MgCd₂Zn₃O₆ (space group Cm) | PBE | computed maximum gap around the Fermi energy: 0.523 eV | computed E_gap (HOMO-LUMO): 0.523 eV
V2AlC MAX phase (space group P63/mmc), (10-10) surface, 10.0 Å film | PBEsol | E_vac − E_F: 3.91 eV
HfTa5N6 (space group C2/m) | PBE | DOS near E_F (about ±0.4 eV): 0.331 states/eV per atom
α-cristobalite SiO₂, (001) slab, 8.9 Å film | PBEsol | computed direct gap E_g,dir: 3.553 eV [experiment: bulk SiO2 (P42/mnm): optical gap 8.75 eV (single crystal, 290 K, optical absorption threshold)]
L10 CuNi (space group P4/mmm), (110) slab, 5.2 Å film | PBEsol | surface formation energy: 2.34 J/m2
ZrVAs2Cl2 (space group Pm), sheet, 1 layer | PBE+D3(BJ) | formation enthalpy: -0.66 eV per atom
GaAl₂AsSb₂ (space group Pm), neutral Ga on the Al site (GaAl) (site 2 of 4), 24-atom cell | PBE | computed maximum gap around the Fermi energy: 0.282 eV | computed E_gap (HOMO-LUMO): 0.282 eV
Sn₂PtS₅Se (space group P3m1), Rh atom occupying a Pt lattice site (RhPt), 1 in 4 | rev-vdW-DF2 (remark: doubtful: the moment doesn't fit the electron count, so bands are partly filled on this k-mesh) | net spin magnetization integrated over the cell: 0.503 μB | largest atomic spin magnetic moment: 0.043 μB
MgCdZn₂O₄ (space group P3m1), neutral interstitial O (Oᵢ), 32-atom cell, from the pure elements | MACE-MPA-0 (machine-learned potential) | energy of formation: 1.23 eV
PbSnI₆ (space group R3), isolated sheet, 2 layers | HSE06@PBE | CBM depth below vacuum: 5.15 eV
ZnSiP₂ (space group P3m1), (112̄0) slab, 3.7 Å film | PBE+D3(BJ) | ionization potential: 5.81 eV
PtCu₂ (space group P2₁/m), (001) slab, 12.8 Å film | PBEsol | E_vac − E_F: 5.30 eV